Q: What does PBEsol+SOC give for IrCuAl in P3m1 (at 9 GPa)?
A: The calculated energy band gap is 0.00 eV.

Task: estimate the GW (G₀W₀@PBE) result for wurtzite aluminum phosphide (+1% uniaxial deformation along [1-100]).
Answer: calculated energy band gap 2.66 eV
In the lab, unstrained AlP (phase not stated) shows a band gap of 2.45 eV (approximate).

Q: What does HSE06 hybrid DFT give for a sheet of GeS2 (+0.8% biaxial strain in its plane)?
A: The calculated energy band gap is 2.48 eV.

Q: What does HSE06 hybrid DFT give for BiScSe₂Te in R3m, rhombohedral?
A: The calculated energy band gap is 1.73 eV.

Q: What does HSE06@PBE give for In₂AlGaO₆ in R3, rhombohedral (shear strain of +2.25% between the [1-100] and [0001] directions)?
A: The calculated energy band gap is 3.76 eV.

Q: What does r²SCAN+SOC give for CdHgO2 in P4/mmm (+0.75% uniaxial strain along [100])?
A: The calculated energy band gap is 0.00 eV.

Task: estimate the DFT (PBEsol) result for Hf₈C₃N₃ in C2/m, monoclinic ((001)-plane biaxial strain: +1%).
Answer: calculated energy band gap 0.00 eV

Task: estimate the HSE06 hybrid DFT result for MgZn2O3 in I-4m2 (+2.4% biaxial strain in the (001) plane).
Answer: calculated energy band gap 3.10 eV
Measurements on MgZn2O3 (alloy, P63mc) find a band gap of 3.99 eV (film, optical transmission).

Q: What does GLLB-SC give for SrPbTi2O6 in I4mm?
A: The calculated energy band gap is 3.57 eV.
In the lab, Pb0.5Sr0.5TiO3 (alloy) shows an optical gap of 3.55 eV (film).

Q: What does PBE0@PBE give for Al4P2AsSb in Cm (+3% uniaxial strain along [010])?
A: The calculated energy band gap is 2.07 eV.

Q: What does HSE06@PBE give for Ag2PbGeTe4 in Ama2 (-0.8% biaxial strain in the (001) plane)?
A: The calculated energy band gap is 0.97 eV.

Task: estimate the r2SCAN meta-GGA result for NiAg2Cu4 in I4mm.
Answer: calculated energy band gap 0.00 eV